r²SCAN+U+rVV10 predicts that CuC4H4O4·H2O [Pmn21, orthorhombic] has a B0 of 22 GPa.
r2SCAN meta-GGA predicts that DyPdCd2 [Cmcm, orthorhombic] has a ΔEf of -0.60 eV per atom.
r²SCAN+rVV10 gives Au3F8 [P21/c, monoclinic] a D_calc of 8.01 g cm⁻³, an E_hull (compound itself excluded from the hull) of -20 meV atom⁻¹ and a cohesive energy of 2.82 eV per atom.
r2SCAN meta-GGA predicts that Y3Ga5O12 [Ia-3d] has a volume per atom of 11.6 Å3/atom. When Y3Ga5O12 (Ia-3d) is measured, the volume is 11.55 Å³/atom (diffraction).
r²SCAN+rVV10 predicts that LiGe3SbTe5 [Cm, monoclinic] (spin polarisation off) has a volume per atom of 27.6 Å3/atom.
HSE06 hybrid DFT gives Mg2TeO5 [C2/c, monoclinic] a calculated direct gap Eg^dir of 4.56 eV.
HSE06 hybrid DFT predicts that RuSb7Te16F48 [P1] has a calculated bandgap energy of 1.11 eV.
r2SCAN meta-GGA gives Y15MnO16(O2)8 [Cm, monoclinic] a D_calc of 5.18 g cm⁻³, an E_hull (compound itself excluded from the hull) of 57 meV atom⁻¹ and a cohesive energy of 6.36 eV per atom.
r2SCAN meta-GGA predicts that HfVO4 [P2/c, monoclinic] has a ΔEf of -3.19 eV per atom.
r2SCAN meta-GGA predicts that the (01-12) surface of Hf2TiN2 [R-3m] has a surface energy γ of 2.23 J/m².
r²SCAN+rVV10 predicts that the (101) face of LiScO2 (lithium scandate) [I41/amd, tetragonal] has a surface energy γ of 1.23 J/m².
r²SCAN+rVV10 gives the Sc5GeTe4 (001) surface [I4/m, tetragonal] a workfunction of 3.44 eV.
r²SCAN+rVV10 gives Sc4SiS2 [Cmcm] a B0 of 97 GPa.
r2SCAN meta-GGA gives the TiRh2Cu (221) surface [P4/mmm, tetragonal] a workfunction of 4.39 eV.
r2SCAN meta-GGA gives the A15 niobium-tin (221) surface [Pm-3n, cubic] a workfunction of 3.92 eV.
HSE06+D3 gives ordered In0.25Ga0.75Sb [P-43m, cubic] a calculated bandgap energy of 0.72 eV. In experiments on In0.25Ga0.75Sb (alloy, F-43m), the band gap is 0.5 eV (polycrystal, 300 K, electrical and optical).